[DFT (PBE)] B2 TiRu (space group Pm-3m): electronic DOS in a window of about ±0.2 eV centered on the Fermi energy = 0.274 states/eV per atom, Hill shear modulus = 108.1 GPa, polycrystalline Young's modulus (Hill) = 277.8 GPa, single-crystal elastic constant C11 = 412.8 GPa, single-crystal elastic constant C12 = 116.0 GPa, single-crystal elastic constant C44 = 87.30 GPa
[DFT (PBEsol)] hexagonal Li₄CuAsF₃ (space group P6/mmm), +1.5% [0001] uniaxial strain: electronic DOS in a window of about ±0.2 eV centered on the Fermi energy = 0.451 states/eV per atom, strain-induced change in total energy = 0.745 meV atom⁻¹
[DFT (PBEsol)] TeMoO6 (space group P4/mmm), at 3 GPa (remark: doubtful: the average over energy may be far from the value at the Fermi level itself, and can even change the other way): electronic DOS in a window of about ±0.2 eV centered on the Fermi energy = 0.113 states/eV per atom
[PW91] tetragonal YNi₂B₂C (space group I4/mmm): electronic DOS in a window of about ±0.2 eV centered on the Fermi energy = 0.494 states/eV per atom
[DFT-LDA] cubic NiSi₂ (space group Fm-3m), P = 16 GPa: electronic DOS in a window of about ±0.2 eV centered on the Fermi energy = 0.281 states/eV per atom, average Fermi velocity = 6.180 10⁵ m/s, intraband plasma frequency ω_p (isotropic average) = 5.395 eV, (ρλ)_avg over directions = 13.17 10⁻¹⁶ Ω m²; vs measured: NiSi2 (Fm-3m) at ambient pressure: plasma energy = 4.6 eV (Drude fit to optical constants)
[DFT-LDA] PbSnSbF (space group Amm2): electronic DOS in a window of about ±0.2 eV centered on the Fermi energy = 0.417 states/eV per atom, average Fermi velocity = 6.181 10⁵ m/s
[DFT (PBEsol)] hexagonal YPt₅ (space group P6/mmm): electronic DOS in a window of about ±0.2 eV centered on the Fermi energy = 0.682 states/eV per atom
[DFT (PBE)] tetragonal InLiO (space group P4/mmm), biaxially strained by +0.5% in the (001) plane: electronic DOS in a window of about ±0.2 eV centered on the Fermi energy = 0.161 states/eV per atom, strain-induced change in total energy = 0.300 meV atom⁻¹, average of the two in-plane principal stresses (tension taken as positive) = 0.667 GPa
[optB86b-vdW] trigonal InNbCSn (space group P3m1), P = 0.5 GPa: electronic DOS in a window of about ±0.2 eV centered on the Fermi energy = 0.473 states/eV per atom, average Fermi velocity = 3.573 10⁵ m/s
[DFT-LDA] orthorhombic TiTaSiGe (space group Pmmm): electronic DOS in a window of about ±0.2 eV centered on the Fermi energy = 0.483 states/eV per atom
[DFT (PBEsol)] monoclinic PtPd₄CoSi₃ (space group Pm): electronic DOS in a window of about ±0.2 eV centered on the Fermi energy = 0.467 states/eV per atom, near-E_F spin polarization = -39.99 %, maximum local spin moment = 0.821 μB
[DFT (PBE)] tetragonal WTeO₆ (space group P4/mmm) (remark: doubtful): electronic DOS in a window of about ±0.2 eV centered on the Fermi energy = 0.077 states/eV per atom